Calculated properties

Q: What does r²SCAN give for an isolated sheet of GeScSbTe₄ (remark: doubtful)?
A: The IP is 6.00 eV.

Experimentally, unstrained KNbO3 (P4mm) has a volume of 12.98 Å³/atom (diffraction).
Task: estimate the GGA-PBEsol result for rhombohedral perovskite KNbO₃ (uniaxial strain ε = +2% along [112̄0]).
Answer: V/N 13.0 Å^3/atom

Task: estimate the r²SCAN result for Y2MoN2O2 (space group P-6m2) (at 2.5 GPa) (remark: doubtful).
Answer: spin polarization near the Fermi level -29.90 %

Task: estimate the rSCAN result for rock-salt TiN (space group Fm3̄m, no. 225) (fixed GaN cell).
Answer: density of states within about 0.2 eV of the Fermi energy 0.402 states/eV per atom and Fermi velocity averaged over the Fermi surface 7.368 10⁵ m/s

Q: What does r²SCAN give for VFe₄ZnO₈ (space group Imm2, no. 44)?
A: The largest single-site spin moment (m_max) is 4.050 μ_B.

Task: estimate the GGA-PBE result for Bi₃AsO₇ (space group P1̄, no. 2) (-1% biaxial strain parallel to (001)).
Answer: largest As–ligand distance in the first coordination shell 2.006 angstrom and out-of-plane strain ε_⊥ for the (001) orientation 0.651 %

Q: What does SCAN give for SnGe3Te4 (space group Cmmm) (remark: doubtful: it includes the strain energy of another functional's geometry)?
A: The formation energy from the elements is -0.07 eV atom⁻¹.

Task: estimate the GGA-PBEsol result for LiIrF₆ (space group R3̄, no. 148).
Answer: formation energy from the elements -1.88 eV atom⁻¹

Task: estimate the r²SCAN result for Sn3Si3N8 (space group P-6).
Answer: crystal density 4.989 g/cc, average distance from each atom to its closest neighbor 1.817 angstrom, unit-cell parameter a 8.217 angstrom, c 3.145 angstrom and average distance from the Sn site to its 4 nearest neighbors 2.018 angstrom

Task: estimate the GGA-PBEsol result for Al₂NP (space group P4̄m2, no. 115) (+1.6% biaxial strain parallel to (110)).
Answer: theoretical band gap E_g 0.00 eV

Task: estimate the MS2 result for HfMoN₂ (space group P6̄m2, no. 187) ([112̄0]–[11̄00] shear strain: +4.5%).
Answer: density of states within about 0.2 eV of the Fermi energy 0.422 states/eV per atom and Fermi velocity averaged over the Fermi surface 4.671 10⁵ m/s

Task: estimate the GGA-PBEsol result for Ag₂H₂OS (space group Pm, no. 6) (fixed Na₂H₂OS cell) (remark: doubtful).
Answer: density of states within about 0.2 eV of the Fermi energy 0.058 states/eV per atom